First-principles data

Task: estimate the isotropic Eliashberg theory in r2SCAN result for MoRu7 (space group P-6m2).
Answer: superconducting temperature by isotropic Eliashberg theory 2.6 K

Task: estimate the r²SCAN result for the (103) facet of orthorhombic Ca2N2Pt (space group Immm).
Answer: surface energy 1.01 J/m²

Task: estimate the PBEsol result for HfTi3N4 (space group Cmmm).
Answer: volume 9.9 Å³ per atom

Task: estimate the r2SCAN+rVV10 result for In3SbTe3 (space group I4132).
Answer: density 6.52 g/cm³, energy above competing phases 157 meV/atom, cohesive energy 2.83 eV/atom and states at Fermi level 0.52 per eV per atom

Q: What does r2SCAN+rVV10 give for orthorhombic BiS3Sc (space group Pnma) (temperature: 300)?
A: The lattice thermal conductivity in its best direction at 300 K by the Boltzmann equation in r2SCAN is 5.55 W/(m K), the mean lattice thermal conductivity with one isotope of each element at 300 K by the Boltzmann equation in r2SCAN is 2.88 W/(m K), the share of the heat-carrying phonons' scattering that is by four-phonon collisions at 300 K by the Boltzmann equation in r2SCAN is 9.7 %, the free path beyond which half of the heat is carried at 300 K by the Boltzmann equation in r2SCAN is 20.6 nm, the lattice thermal conductivity along a at 300 K by the Boltzmann equation in r2SCAN is 1.72 W/(m K) and the lattice thermal conductivity along b at 300 K by the Boltzmann equation in r2SCAN is 5.55 W/(m K).

Q: What does r²SCAN give for the (111) facet of orthorhombic SnTl3Zr12 (space group Pmmm)?
A: The surface energy is 1.69 J/m².

Task: estimate the HSE06 result for InGa3N4 (space group Pmn21).
Answer: computed least direct gap 2.38 eV, density 6.42 g/cm³ and energy above competing phases 37 meV/atom
Measurements on InGa3N4 (alloy, P63mc) find a band gap of 2.55 eV (film, 105 nm, 295 K, optical transmission).

Task: estimate the derived from AMSET without the carriers' screening of phonons (r2SCAN's bands fitted to HSE06's, with spin-orbit coupling), and from the phonons' Boltzmann equation (r2SCAN) result for CuBS2 (space group I-42d).
Answer: peak figure of merit with electrons at 600 K for the lattice scaled from 300 K 0.18

Task: estimate the r²SCAN result for tetragonal dicalcium manganate (Ca2MnO4) (space group I4/mmm).
Answer: density 4.12 g/cm³, energy above competing phases 6 meV/atom and cohesive energy 5.49 eV/atom
Experimentally, it has a density of 4.067 g/cm³ (K2NiF4 type, powder, 298 K, from measured lattice constants, X-ray density).

Q: What does r²SCAN give for the (20-21) facet of hexagonal Ag2SmZn3 (space group P6/mmm)?
A: The work function is 3.77 eV.

Q: What does r²SCAN give for the (10-10) facet of hexagonal AlPdTb?
A: The surface energy is 1.44 J/m².

Q: What does r2SCAN, intrinsic part, bands filled at 300 K give for cubic IrSc2 (space group Fd-3m)?
A: The spin Hall conductivity in r2SCAN with the spin along its own flow is 0 ħ/e S/cm and the spin Hall conductivity in r2SCAN is -28 ħ/e S/cm.

Q: What does HSE06, of the electrons alone, at long wavelengths give for RbNaTiO3 (space group C2/c)?
A: The birefringence is 0.192 and the refractive index is 1.741.

Q: What does HSE06 give for Hf3SnO8 (space group P-1)?
A: The formation energy is -3.11 eV per atom.

Task: estimate the HSE06 result for tetragonal BeP4Si2Zn (space group I-4).
Answer: volume 17.8 Å³ per atom

Task: estimate the an index that was given by hand result for orthorhombic manganese tetraboride (MnB4) (space group Pnnm) (gap: HSE06, wavelength: 365, period: 100, width: 30, height: 150) (remark: with an index that was given by hand).
Answer: wire-grid extinction ratio at 365 nm 32.3 dB, wire-grid transmittance at 365 nm 64 %, film's refractive index n at 365 nm 3.30 and film's extinction coefficient k at 365 nm 1.97